CsGaSe2-mC64
functional: r²SCAN+rVV10
density: 4.75 g cm⁻³
formation energy ΔEcp relative to the most competing phases: -63 meV per atom
E_coh per atom: 3.47 eV per atom

Bi2PTe3I2Br (Cm), (10-1) surface
functional: r²SCAN+rVV10
surface formation energy: 0.39 J/m²

tetragonal MoB
functional: r²SCAN
atomic volume: 10.3 Å^3/atom
expt.: volume 10.23 Å³/atom (diffraction)

La1 O6 Sb1 Si1 (No. 182)
functional: r²SCAN
bulk modulus B0: 165 GPa